{"formula": "CuMgO2", "sg": "P4/mmm", "xc": "PBEsol+D4", "electronic DOS in a window of about ±0.2 eV centered on the Fermi energy [states/eV per atom]": 0.172, "mean Fermi speed [10⁵ m/s]": 6.574, "C11 [GPa]": 400.9, "C12 [GPa]": 239.1, "C13 [GPa]": 5.45, "C33 [GPa]": 250.2}
{"formula": "SnRhSr", "sg": "P4/nmm", "xc": "LDA", "remark": "doubtful: the average over energy may be far from the value at the Fermi level itself, and can even change the other way", "electronic DOS in a window of about ±0.2 eV centered on the Fermi energy [states/eV per atom]": 0.861}
{"formula": "Au2MoTa", "sg": "Cmmm", "xc": "PBEsol", "electronic DOS in a window of about ±0.2 eV centered on the Fermi energy [states/eV per atom]": 0.855, "mean Fermi speed [10⁵ m/s]": 4.238, "Voigt–Reuss–Hill shear modulus [GPa]": 79.10, "aggregate Young's modulus Y (VRH) [GPa]": 212.8, "Hill-averaged Poisson ratio": 0.345, "longitudinal wave velocity of the polycrystalline aggregate [km s⁻¹]": 4.436}
{"formula": "Ta3W", "sg": "Fm-3m", "case": "on the lattice of V3W", "xc": "LDA", "electronic DOS in a window of about ±0.2 eV centered on the Fermi energy [states/eV per atom]": 0.703, "mean Fermi speed [10⁵ m/s]": 8.466}
{"formula": "NiCoZrHf", "sg": "Amm2", "case": "+2% biaxial strain in the (001) plane", "xc": "SCAN+rVV10", "electronic DOS in a window of about ±0.2 eV centered on the Fermi energy [states/eV per atom]": 0.749, "mean Fermi speed [10⁵ m/s]": 3.172}
{"formula": "Mg2AgAu4", "sg": "I4/mmm", "xc": "PBEsol", "electronic DOS in a window of about ±0.2 eV centered on the Fermi energy [states/eV per atom]": 0.317, "Voigt–Reuss–Hill shear modulus [GPa]": 33.93, "aggregate Young's modulus Y (VRH) [GPa]": 92.24, "C11 [GPa]": 164.6, "C12 [GPa]": 87.63, "C13 [GPa]": 88.35}
{"formula": "CuPd7", "sg": "Fm-3m", "xc": "OFR2", "remark": "doubtful", "electronic DOS in a window of about ±0.2 eV centered on the Fermi energy [states/eV per atom]": 1.487}
{"formula": "SnTe2", "sg": "P-3m1", "xc": "LDA", "electronic DOS in a window of about ±0.2 eV centered on the Fermi energy [states/eV per atom]": 0.531, "mean Fermi speed [10⁵ m/s]": 9.588}
{"formula": "Co4NbSc", "sg": "F-43m", "case": "+2% biaxial strain in the (110) plane", "xc": "PBEsol", "electronic DOS in a window of about ±0.2 eV centered on the Fermi energy [states/eV per atom]": 1.324, "strain energy Es [meV/atom]": 11.92, "mean in-plane stress (negative in compression) [GPa]": 7.302}
{"formula": "NbOs3", "sg": "Pm-3m", "xc": "r²SCAN", "electronic DOS in a window of about ±0.2 eV centered on the Fermi energy [states/eV per atom]": 0.997, "mean Fermi speed [10⁵ m/s]": 5.119}
{"formula": "trichromium silicide (Cr3Si)", "sg": "Pm-3n", "case": "-3% biaxial strain in the (111) plane, other dimensions held", "xc": "LDA", "electronic DOS in a window of about ±0.2 eV centered on the Fermi energy [states/eV per atom]": 0.620}
{"formula": "Mo5W3", "sg": "Im-3m", "xc": "vdW-DF3-opt1", "electronic DOS in a window of about ±0.2 eV centered on the Fermi energy [states/eV per atom]": 0.568}
{"formula": "hexagonal Mn3Ge", "case": "+0.8% biaxial strain in the (0001) plane", "xc": "r²SCAN+rVV10", "electronic DOS in a window of about ±0.2 eV centered on the Fermi energy [states/eV per atom]": 0.737, "spin polarisation of the electronic states near the Fermi level [%]": -33.76, "largest on-site spin moment [Bohr magnetons]": 3.551, "experimental value": "unstrained Mn3Ge (hexagonal, breathing kagome, P63/mmc): ordered moment = 2.2 μB (for Mn, 10 K, polarized neutron diffraction)"}
{"formula": "Mn2PbO6", "sg": "P-31m", "xc": "SOGGA", "remark": "not the ground state", "electronic DOS in a window of about ±0.2 eV centered on the Fermi energy [states/eV per atom]": 0.368, "spin polarisation of the electronic states near the Fermi level [%]": 66.37, "largest on-site spin moment [Bohr magnetons]": 2.572}
{"formula": "Cu4RhTa", "sg": "F-43m", "xc": "r²SCAN+SOC", "electronic DOS in a window of about ±0.2 eV centered on the Fermi energy [states/eV per atom]": 0.270}
{"formula": "barium silicide (BaSi2)", "sg": "P63mc", "xc": "HSE06", "electronic DOS in a window of about ±0.2 eV centered on the Fermi energy [states/eV per atom]": 0.126}
{"formula": "cubic titanium trialuminide", "case": "+1% uniaxial strain along [110]", "xc": "revTPSS", "electronic DOS in a window of about ±0.2 eV centered on the Fermi energy [states/eV per atom]": 0.584, "mean Fermi speed [10⁵ m/s]": 5.195, "strain energy Es [meV/atom]": 0.747, "uniaxial stress (tension positive) [GPa]": 1.924}
{"formula": "NbTaAsN", "sg": "Pc", "xc": "optB88-vdW", "electronic DOS in a window of about ±0.2 eV centered on the Fermi energy [states/eV per atom]": 0.225}
{"formula": "CV2", "sg": "P-3m1", "xc": "r²SCAN+SOC", "electronic DOS in a window of about ±0.2 eV centered on the Fermi energy [states/eV per atom]": 0.416}
{"formula": "NiPtSi4", "sg": "R-3m", "xc": "OFR2", "electronic DOS in a window of about ±0.2 eV centered on the Fermi energy [states/eV per atom]": 0.319}
{"formula": "MoCo", "sg": "P4/mmm", "case": "-2% biaxial strain in the (001) plane", "xc": "PBEsol", "electronic DOS in a window of about ±0.2 eV centered on the Fermi energy [states/eV per atom]": 0.615, "mean Fermi speed [10⁵ m/s]": 5.677, "strain energy Es [meV/atom]": 16.20, "mean in-plane stress (negative in compression) [GPa]": -10.51}
{"formula": "Ga4InN3As2", "sg": "R3m", "xc": "r²SCAN", "electronic DOS in a window of about ±0.2 eV centered on the Fermi energy [states/eV per atom]": 0.097}
{"formula": "NiCoB2", "sg": "Amm2", "xc": "HSE06", "electronic DOS in a window of about ±0.2 eV centered on the Fermi energy [states/eV per atom]": 0.322, "mean Fermi speed [10⁵ m/s]": 5.098, "Voigt–Reuss–Hill shear modulus [GPa]": 149.8, "aggregate Young's modulus Y (VRH) [GPa]": 386.8, "Hill-averaged Poisson ratio": 0.291, "longitudinal wave velocity of the polycrystalline aggregate [km s⁻¹]": 8.203}
{"formula": "Ti4CAs2N", "sg": "P-3m1", "case": "on the lattice of Ti4CSb2N", "xc": "PBEsol", "electronic DOS in a window of about ±0.2 eV centered on the Fermi energy [states/eV per atom]": 0.595}
{"formula": "Al3Rh", "sg": "Cmcm", "xc": "HSE06", "electronic DOS in a window of about ±0.2 eV centered on the Fermi energy [states/eV per atom]": 0.299}
{"formula": "Ta2AlC MAX phase", "sg": "P63/mmc", "xc": "LDA", "electronic DOS in a window of about ±0.2 eV centered on the Fermi energy [states/eV per atom]": 0.335}
{"formula": "NdPdGa6", "sg": "P4/mmm", "xc": "optPBE-vdW", "electronic DOS in a window of about ±0.2 eV centered on the Fermi energy [states/eV per atom]": 1.051, "spin polarisation of the electronic states near the Fermi level [%]": 67.38, "largest on-site spin moment [Bohr magnetons]": 3.204}
{"formula": "Zn4Mg", "sg": "I4/m", "case": "on the lattice of MgAl4", "xc": "PBEsol", "electronic DOS in a window of about ±0.2 eV centered on the Fermi energy [states/eV per atom]": 0.363, "free-carrier plasma energy averaged over all directions [eV]": 9.590, "basal-plane Drude plasma energy ħω_p [eV]": 9.627, "ħω_p,c [eV]": 9.514, "directionally averaged resistivity–mean free path product [10⁻¹⁶ Ω m²]": 7.215, "in-plane ρ0 × λ (⊥ c) [10⁻¹⁶ Ω m²]": 7.142}
{"formula": "Mo4W3Ta", "sg": "Pmmm", "xc": "LDA (VWN)", "electronic DOS in a window of about ±0.2 eV centered on the Fermi energy [states/eV per atom]": 0.543}
{"formula": "Hg2MgO3", "sg": "P-3m1", "case": "on the lattice of MgCd2O3", "xc": "PBEsol", "electronic DOS in a window of about ±0.2 eV centered on the Fermi energy [states/eV per atom]": 0.201}
{"formula": "Sn4AuPd", "sg": "P4/mmm", "xc": "HSE06", "electronic DOS in a window of about ±0.2 eV centered on the Fermi energy [states/eV per atom]": 0.359}
{"formula": "WC-type molybdenum monophosphide", "case": "-1.5% biaxial strain in the (11-20) plane", "xc": "PBEsol", "electronic DOS in a window of about ±0.2 eV centered on the Fermi energy [states/eV per atom]": 0.392, "mean Fermi speed [10⁵ m/s]": 6.199, "strain energy Es [meV/atom]": 9.622, "mean in-plane stress (negative in compression) [GPa]": -7.367}